* zinc monoxide: r²SCAN, of the electrons alone, at long wavelengths Δn 0.015, index of refraction (n) 2.091; vs measured: size of the birefringence 0.016 (zincite, at 589 nm, uniaxial positive), refractive index 2.02 (hexagonal, anisotropic)
* delafossite CuRhO2 in R-3m: DFT (r2SCAN) V/N 11.7 A^3/atom; vs measured: volume 11.71 Å³/atom (diffraction)
* KTlCl4 in I4_1/a, No. 88: hybrid DFT (HSE06) theoretical electronic band gap 3.65 eV
* CaTiF5 in C2/c, No. 15: r²SCAN+U, with HSE06's ε∞ highest Γ-point phonon frequency including LO–TO splitting 709 cm⁻¹, birefringence Δn at zero frequency 0.279
* Ca3SnSe4 in R-3m, No. 166, temperature: 300: r²SCAN+rVV10 κ_L along the highest-κ direction at room temperature (r2SCAN, BTE) 2.25 W/m-K, average LTC at room temperature excluding isotope scattering, from r2SCAN Boltzmann transport calculations 2.17 W/m-K, τ_4ph⁻¹/τ_tot⁻¹ for heat-carrying modes (r2SCAN-BTE, T = 300 K) 16.8 %, phonon mean-free-path at a normalised accumulated thermal conductivity of 0.5 at room temperature (Peierls–Boltzmann equation, r²SCAN) 8.3 nm, phononic thermal conductivity κ_ph parallel to the crystallographic a axis at room temperature from the BTE at the r2SCAN level 2.25 W/m-K, κ_ph(300 K) parallel to b from the Peierls–Boltzmann equation at the r²SCAN level 2.25 W/m-K
* tungsten(IV) chloride(110) surface in C2/m, No. 12: r²SCAN+rVV10 specific surface energy 0.28 J/m2
* YScO2(O2) in Cm, No. 8: Boltzmann equation in r²SCAN wave-like tunneling fraction of the lattice thermal conductivity at room temperature from the Boltzmann transport equation with r2SCAN 1.82 %, ratio of κ_L in the most conductive direction to that in the least conductive at room temperature (Boltzmann transport, r²SCAN) 1.24, worst-direction phonon thermal conductivity k_ph at room temperature (Boltzmann transport, r2SCAN) 11.11 W/m-K, r2SCAN Boltzmann-equation mean phonon linewidth relative to frequency at room temperature 1.57 %, Tr(κ_L)/3 (r2SCAN, T = 300 K) 12.3 W/m-K
* Ti4CO5 in C2/m: DFT (r2SCAN) formation energy -2.77 eV/atom
* ScZr2N3 in P-3m1, spin-orbit: if heavy: DFT (r2SCAN) ρ(300 K) for 8 nm × 8 nm wire (r2SCAN, SOC-corrected where applicable) 25.5 μΩ-cm
* calcium tantalum oxynitride in Pmc2_1, No. 26: DFT (r2SCAN) V/N 12.3 A^3/atom
* CaAlGe2 in P-3m1, No. 164: DFT (r2SCAN) volumetric mass density 4.01 g/cm³, energy relative to competing phases 14 meV/atom, cohesive energy per atom 3.86 eV/atom, D(E_F) 0.08 per eV per atom
* ordered In0.5Ga0.5N in Pmc2_1, No. 26: TASK theoretical electronic band gap 1.43 eV; vs measured: In0.5Ga0.5N (alloy, wurtzite, P63mc): band gap 1.75 eV (film, 295 K, optical absorption)
* BeZnGe2As4 in I-42m, No. 121: r²SCAN+rVV10, Reuss's bound at 300 K B_R (300 K, r2SCAN) 73.7 GPa
* ScTi2N2 in Immm, No. 71: DFT (r2SCAN) plasma energy ħω_p (r2SCAN) 3.98 eV, ρ(300 K) for 8 nm × 8 nm wire from r2SCAN 35.3 μΩ-cm, r2SCAN electron-phonon resistivity at 77 K in the Ziman approximation 1.37 μΩ-cm, Drude mean free time of electrons at room temperature from the r2SCAN functional 11.6 fs, phonon-limited temperature coefficient of resistivity α (r2SCAN, 300 K) 0.472 % per K, resistivity anisotropy ρ_max/ρ_min (r2SCAN) 1.36
* Ta6Ni7(10-11) surface in R-3m, No. 166: r²SCAN+rVV10 specific surface energy 3.15 J/m2
* Sr3W2O9 in C2/c, No. 15: hybrid DFT (HSE06) net magnetization 0.00 μB per atom
* Cu5O2(AsO4)2 in P-1: Boltzmann equation in r²SCAN+U (remark: without scattering by spins) lattice thermal conductivity anisotropy κ_max/κ_min at room temperature (r2SCAN+U, BTE) 2.70, minimum over directions of the lattice thermal conductivity κ_l at room temperature from Boltzmann transport using r2SCAN with a Hubbard U correction 1.53 W/m-K, κ_l,avg at room temperature from r²SCAN+U 2.77 W/m-K
* Ti5Se8 in C2/m, No. 12: r²SCAN+rVV10 (remark: the magnetic order is undecided) net magnetization 0.00 μB per atom
* Sn2Ge2O7 in P-1, No. 2: r²SCAN+rVV10 shear modulus G 41 GPa, E 106 GPa
* Li2UCl6 in P-31m, No. 162: DFT (r2SCAN) formation energy -2.11 eV/atom
* LaCu3 in Pnma, No. 62: DFT (r2SCAN) volumetric mass density 7.80 g/cm³, energy relative to competing phases 23 meV/atom, cohesive energy per atom 4.05 eV/atom, D(E_F) 0.45 per eV per atom
* ordered GeSe0.5S0.5 in P2_1/m, No. 11: DFT (r2SCAN) formation energy -0.18 eV/atom
* TlYTe4 in P4/nbm, No. 125, temperature: 300, mass of: Tl, mass: 39.0: Boltzmann equation in the hybrid HSE06, with Tl's mass set to 39 off-diagonal share of the phonon thermal conductivity at room temperature in an HSE06 BTE calculation with the mass of one atomic species changed 13.73 %, 4ph share of the total scattering rate of heat-carrying phonons at room temperature (HSE06 phonon BTE, mass substitution on one element) 13.7 %, κ_L-weighted median phonon MFP at room temperature (HSE06 BTE, one element's atomic mass modified) 13.7 nm, a-axis phonon thermal conductivity κ_ph at room temperature from HSE06 Boltzmann transport with one element's mass artificially changed 1.29 W/m-K, lattice thermal conductivity along the b axis at room temperature from the Boltzmann transport equation in HSE06 with the atomic mass of one element changed 1.29 W/m-K, lattice thermal conductivity along the c axis at room temperature (BTE, HSE06) with the atomic mass of one element altered 0.31 W/m-K
* Fe2Co2Ge in R-3m, No. 166: DFT (r2SCAN) V/N 11.6 A^3/atom